Computed values

Task: estimate the HSEsol result for Ag2HgGeSeS3 (Cm).
Answer: volume 23.1 Å³/atom

Q: What does HSE06 hybrid DFT give for the calcium copper fluoride CaCuF4 (I4/mcm, tetragonal)?
A: The volume is 12.7 Å³/atom.
Measurements on it find a volume of 12.43 Å³/atom (diffraction).

Task: estimate the DFT (PBEsol) result for the hafnium copper silicide Hf3Cu4Si2 (P-62m, hexagonal).
Answer: bulk modulus 163 GPa

Task: estimate the DD-r²SCANH with spin-orbit coupling result for RbMg(CO3)F (P-62m, hexagonal).
Answer: excess of the least direct gap over the band gap by DD-r2SCANH 0.02 eV

Q: What does G0W0@r²SCAN give for Ga3BN4 (Cm, monoclinic)?
A: The calculated band gap by G0W0 is 3.99 eV.

Task: estimate the r2SCAN meta-GGA result for a neutral Y vacancy in CsY2CuS4 (Cmcm) (remark: unsure).
Answer: change of the net moment by a vacancy 0.00 μB

Task: estimate the r2SCAN meta-GGA result for the (310) surface of Ti-Ta-Re compound Ti6TaRe2 (C2/m, monoclinic).
Answer: work function 4.52 eV

Q: What does r2SCAN meta-GGA give for the Hf-Co-Al compound HfCoAl2 (Cmcm, orthorhombic)?
A: The volume is 15.2 Å³/atom.

Task: estimate the r2SCAN meta-GGA result for the ruthenium silicide RuSi2 (C2/m, monoclinic).
Answer: density 6.25 g/cm³, energy above competing phases 73 meV/atom, cohesive energy 5.70 eV/atom and states at Fermi level 0.16 per eV per atom

Task: estimate the r²SCAN+U result for SrMn(SeO3)2 (P21/c, monoclinic).
Answer: bulk modulus 35 GPa

Q: What does G0W0@r²SCAN (with r²SCAN's spin-orbit coupling added) give for BaCO3 (R3m, rhombohedral)?
A: The calculated least direct gap by G0W0 with spin-orbit coupling is 7.92 eV and the calculated excess of the least direct gap over the band gap by G0W0 with spin-orbit coupling is 0.18 eV.

Q: What does r2SCAN meta-GGA give for the (001) surface of Y-Th-Co compound Y2ThCo (Pnma, orthorhombic) (remark: perhaps lowered by a distortion)?
A: The surface energy is 1.16 J/m2.

Q: What does RPA, on RPBE's structures give for the (001) surface of Na-Sr-Hg compound NaSrHg (P4/nmm, tetragonal) (sites: 2) (remark: relaxed again to an a axis 10% longer than its try's)?
A: The adsorption energy of CO in the RPA is -0.19 eV.

Task: estimate the r2SCAN meta-GGA result for the Ru-Ir compound Ru5Ir4 (I4/mmm, tetragonal).
Answer: magnetic moment 0.00 μB/atom

Q: What does r2SCAN meta-GGA give for LaMgNi2Ge2 (P-3m1)?
A: The volume is 17.6 Å³/atom.

Q: What does r2SCAN meta-GGA give for Pt (111) (Fm-3m, cubic)?
A: The surface energy is 1.68 J/m2.
Measurements on Pt (Fm-3m) find a mean surface energy of 2.28 J/m² (solid at melting point).